Calculated properties

[r²SCAN] In4GeS3 (I4/mmm): density = 5.89 g cm⁻³, formation energy with respect to competing phases = 102 meV per atom, cohesive energy = 3.22 eV atom⁻¹, D(EF) = 0.24 per eV per atom
[r²SCAN] alpha-MnSe (Fm-3m): magnetic moment per atom = 0.0 μ_B/atom
[r2SCAN, of the electrons alone, at long wavelengths] kesterite ZnAg2SiS4: birefringence = 0.081, index of refraction = 2.433
[r2SCANh] Sr2Ti6O11N2 (C2/m): magnetic moment per atom = 0.0 μ_B/atom
[G0W0 with the Wannier-Mott model (from r2SCAN)] ZnLi2GeSe4 (Pc) (remark: with the binding by the Wannier-Mott model): calculated optical band gap (G0W0-BSE) = 3.35 eV, lowest direct excitonic transition energy from G₀W₀ and the Bethe–Salpeter equation = 3.40 eV [measured: band gap = 2.5 eV (powder, diffuse reflectance)]
[r²SCAN] Mn3V2O8 (Cmce): formation energy = -2.4 eV atom⁻¹
[r2SCAN+rVV10] FeSbS (P21/c): shear modulus μ = 108 GPa, Young's modulus = 255 GPa
[HSE06] RuCs2O4 (Pnma): calculated VBM–CBM gap = 2.7 eV
[time-dependent r2SCAN] Hf3NbC4 (R-3m): position of the main maximum of −Im(1/ε) in TD-DFT = 22.7 eV
[DD-RSH-CAM with spin-orbit coupling] ZnCd2MgTe4 (I-4): calculated VBM–CBM gap = 2.2 eV
[HSE06] LuAgRb2F6 (P2_1/c): ε(0) = 10
[at 0 K, r2SCAN] ordered Ga0.25Al0.75N (Pm): largest component of the clamped Pockels tensor = 1.78 pm/V, highest ratio of constant-strain n³r to relative permittivity along the field = 1.87 pm/V, clamped Pockels figure of merit n³r maximised over direction = 17.5 pm/V
[r²SCAN] CdCu2SiTe2S2 (C2): a-axis lattice thermal conductivity at 300 K (r2SCAN, phonon BTE) = 3.61 W m-1 K-1, lattice thermal conductivity along the b axis at 300 K (BTE, r2SCAN) = 3.91 W m-1 K-1, lattice contribution to the c-axis thermal conductivity at 300 K from Boltzmann transport theory at the r2SCAN level = 3.87 W m-1 K-1, phonon mean free path at which the normalized cumulative κL reaches 0.5 (BTE with r2SCAN, T = 300 K) = 136.1 nm, isotopically pure average lattice thermal conductivity at 300 K (r2SCAN, BTE) = 3.80 W m-1 K-1, four-phonon scattering fraction for heat-carrying modes at 300 K from the Boltzmann transport equation with r2SCAN = 13.2 %
[r2SCAN, with independent particles] FeSi-type CoSi: k_film(365 nm) = 1.56, film RI at 365 nm = 3.18
[r²SCAN] Heusler AlMnRh2: solar absorptivity of a planar surface = 45 %, visible light transmittance of a film 10 nm thick = 24 %, −Re(ε)/Im(ε) at a wavelength of 633 nm = 0.00, reflectance at 633 nm = 51 %, mean interband contribution to Im ε between 800 and 2500 nm = 27.7, average 700–1350 nm optical absorption per particle volume for a small spherical nanoparticle in water = 5.4 μm² per μm³
[rev-vdW-DF2] Al2Mg2Te2Se3 (P-3m1): density = 4.18 g cm⁻³, formation energy with respect to competing phases = 5 meV per atom
[r²SCAN] ordered Mg0.8Zn0.2O (C2/m): lattice thermal conductivity along the most conductive direction at 300 K (BTE, r2SCAN) = 21.17 W m-1 K-1
[r²SCAN] HgCu2GeTeS3 (Cm), (110) slab: surface formation energy = 0.3 J/m²
[r²SCAN] CdK2O2 (Pbcn), (010) slab: surface formation energy = 0.5 J/m²
[r²SCAN] Nb2SrBaO6 (P4/mmm): atomic volume = 13 Å³/atom
[r²SCAN] Al5Sb3Te3 (Pmm2): lattice thermal conductivity along the most conductive direction at 300 K (BTE, r2SCAN) = 13.46 W m-1 K-1
[r²SCAN] AlZnSbTe (Pmc2_1), temperature: 300: lattice contribution to the c-axis thermal conductivity at 300 K from Boltzmann transport theory at the r2SCAN level = 11.77 W m-1 K-1
[r2SCAN+rVV10] SnSb2O5 (Pnma): density = 6.02 g cm⁻³, formation energy with respect to competing phases = 190 meV per atom, cohesive energy = 4.36 eV atom⁻¹
[DD-r2SCANH with spin-orbit coupling] SrN6 (Fddd): calculated VBM–CBM gap = 6.7 eV